Simulation summary

crystal & space group & system & theory & remark & result & lab value \\
\hline
TlBi & P4/mmm & - & HSE06 & - & calculated E$_{gap}$ 0.0 eV & - \\
HfNbNi intermetallic & P4/nmm & - & rMS-RPBEl & - & electronic DOS in a window of about ±0.4 eV centered on the Fermi energy 0.820 states/eV per atom & - \\
Ca2ZnCdSi2 & C2/m & - & r2SCAN & - & calculated E$_{gap}$ 0.0 eV & - \\
hafnium cobalt nitride Hf$_2$CoN & Cmcm & -1.6% axial strain in the [010] direction & r2SCAN & without LO-TO splitting & highest-frequency Γ mode without LO–TO splitting 497 cm^-1 & - \\
Pd$_2$NiSn intermetallic & P4/mmm & - & HSE06 & - & electronic DOS in a window of about ±0.2 eV centered on the Fermi energy 0.298 states/eV per atom; mean magnitude of the group velocity on the Fermi surface 2.892 10⁵ m/s & - \\
magnesium indium gallium oxide Mg$_2$In$_3$GaO$_8$ & R$\bar{3}$m & -2.4% isotropic strain within the (11$\bar{2}$0) plane & PBEsol & - & lowest optical phonon frequency at Γ (imaginary shown as negative) 82.48 cm^-1; orientationally averaged electronic relative permittivity ε$_r$,∞ 3.977; n$_∞$ (orientational average) 1.994 & - \\
Ca$_2$Mg$_2$Au$_4$AlGa & C222 & -4.5% isotropic strain within the (010) plane & PBEsol & doubtful & electronic DOS in a window of about ±0.2 eV centered on the Fermi energy 0.447 states/eV per atom & - \\
MgBePN$_3$ & Cm & - & r2SCAN & - & formation energy per atom -1.1 eV/atom & - \\
MoSTe & Cm & +3% uniaxial strain along [010], other dimensions held & PET-OMat-S+D3(BJ) (machine-learned potential) & - & lowest optical phonon frequency at Γ (imaginary shown as negative) 92.43 cm^-1 & - \\
CaGeF$_6$ & R$\bar{3}$ & at the lattice parameters of SrGeF$_6$ & HSE06 & doubtful & calculated E$_{gap}$ 8.4 eV & - \\
Ba2AuN & R3m & - & SCAN & - & calculated E$_g$ (direct) 1.077 eV & - \\
hexagonal yttrium disilicide & - & [0001]–[1$\bar{1}$00] shear strain: +1.2% & vdW-DF-cx & - & electronic DOS in a window of about ±0.2 eV centered on the Fermi energy 0.579 states/eV per atom; mean magnitude of the group velocity on the Fermi surface 6.952 10⁵ m/s; E$_{strained}$ − E$_{unstrained}$ 0.368 meV/atom; shear stress σ$_s$ 0.551 GPa & - \\
HfMo$_4$ intermetallic & R$\bar{3}$m & - & PET-OMat-S (machine-learned potential) & without LO-TO splitting & highest-frequency Γ mode without LO–TO splitting 230 cm^-1 & - \\
CaMg$_2$Bi$_2$ intermetallic & P$\bar{3}$m1 & +1.5% isotropic strain within the (0001) plane & SCAN0 & - & calculated E$_g$ (direct) 1.488 eV & - \\
MgCd$_2$SeTe$_2$ & Cm & - & PBEsol & doubtful & ε(0) 10 & - \\
magnesium silicon nitride & Cm & - & HSE06 & doubtful: it includes the strain energy of another functional's geometry & formation energy per atom -1.1 eV/atom & - \\
BiIn3S2Te4 & R3m & - & HSE06+D3(BJ) & - & volume 27 Å3/atom & - \\
Ca$_4$La$_3$YZn$_4$ intermetallic & Cm & - & r2SCAN & - & average nearest-neighbor distance around La (CN = 4) 3.172 Å; average nearest-neighbor distance around Y (CN = 4) 3.054 Å & - \\
Na2ScInI4Br2 & P-1 & - & LC-ωPBE & - & calculated E$_{gap}$ 7.4 eV & - \\
Al$_5$As$_2$Sb$_3$ & I$\bar{4}$m2 & - & r2SCAN & - & formation energy per atom -0.4 eV/atom & - \\
Cs$_2$GeCl$_5$I & I4mm & +0.75% isotropic strain within the (110) plane & PBEsol & doubtful & orientationally averaged electronic relative permittivity ε$_r$,∞ 3.394; n$_∞$ (orientational average) 1.842 & - \\
BaBiBS$_4$ & C2/m & - & PBEsol & - & calculated E$_g$ (direct) 1.758 eV & band gap 2.34 eV (experimental value quoted from Geng et al.) \\
Ge$_2$As$_2$Te$_5$ & P$\bar{3}$m1 & -2.25% axial strain in the [11$\bar{2}$0] direction & LDA & - & lowest optical phonon frequency at Γ (imaginary shown as negative) -49.96 cm^-1 & - \\
In$_2$AlBAs$_4$ & Amm2 & - & r2SCAN & - & lattice parameter a 3.990 Å; lattice constant b 7.974 Å; lattice constant c 11.57 Å; ρ 5.118 g/cc; average nearest-neighbor distance ⟨d$_{NN}$⟩ 2.332 Å; min. B–1NN distance 2.149 Å & - \\